DFT results

| crystal | symmetry | expt. | method | average volume per atom [Å3/atom] |
|---|---|---|---|---|
| 2H-Ge | - | Ge (Fd-3m): volume = 22.64 Å³/atom (298 K, diffraction) | PET-MAD-S 1.6 (machine-learned potential) | 23.0 |
| Al3BP4 | P-43m | - | PBE+D3(BJ) | 18.1 |
| In3Al3P3Sb2As | P31m | - | LDA | 25.4 |
| Bi4Te2Se | R-3m | - | GGA-PBEsol | 32.3 |